Simulation summary

Calculations on ordered Zr0.5Ti0.5Si in Pmmm with PET-OMAD-S (machine-learned potential) yield an average volume per atom of 15.8 Å³/atom.
Calculations on indium(III) arsenide (InAs) with SCAN yield an average volume per atom of 28.1 Å³/atom. Measurements on it find a volume of 27.79 Å³/atom (diffraction).
Calculations on tetragonal LiYO2 in I41/amd with MACE-MPA-0+D3(BJ) (machine-learned potential) yield an average volume per atom of 12.4 Å³/atom. In the lab, LiYO2 (P21/c) shows a volume of 12.87 Å³/atom (diffraction).
Calculations on ordered ZnS0.6Se0.2Te0.2 in R3m with LDA yield an average volume per atom of 21.0 Å³/atom.
Calculations on Cd3Ca2As3 in P4mm with r2SCAN yield an average volume per atom of 23.3 Å³/atom.
Calculations on FeRuBi2O6 in R3 (+3.6% axial strain in the [0001] direction) with MACE-MPA-0 (machine-learned potential) yield an average volume per atom of 13.2 Å³/atom.
With PET-OMAD-S (machine-learned potential), we obtain for MoVNb2Ta2N6 in P-6 (+3% axial strain in the [0001] direction) an average volume per atom of 11.0 Å³/atom.
With PBEsol, we obtain for ordered Ga0.5Al0.5N in P3m1 (+2% axial strain in the [11-20] direction) an average volume per atom of 11.0 Å³/atom.
With PBE, we obtain for cobalt (Co) in Fm-3m an average volume per atom of 11.0 Å³/atom. When it is measured, the volume is 11.17 Å³/atom (diffraction).
Calculations on Fe6Sr4TeO16 in Fmm2 with PBE+U yield an average volume per atom of 18.9 Å³/atom.
With PET-OMAD-S (machine-learned potential), we obtain for Nb2TaP3 in Fdd2 (ε_biax = +0.75% in the (001) plane) an average volume per atom of 15.6 Å³/atom.
Calculations on MoSSe in P-6m2 (-1% axial strain in the [11-20] direction) with MACE-MPA-0+D3(BJ) (machine-learned potential) yield an average volume per atom of 18.8 Å³/atom.
With rVV10, we obtain for SnVAs2Cl2 in P2/m (under 1 GPa pressure) an average volume per atom of 22.3 Å³/atom.
With LDA, we obtain for Zr2CN in Pnnm an average volume per atom of 12.0 Å³/atom.
With LDA, we obtain for AlBNP in P-6m2 (-1.5% axial strain in the [11-20] direction) an average volume per atom of 13.9 Å³/atom.
With PBE, we obtain for WTiO5 in Pmn21 (ε_biax = +0.75% in the (100) plane) an average volume per atom of 13.7 Å³/atom.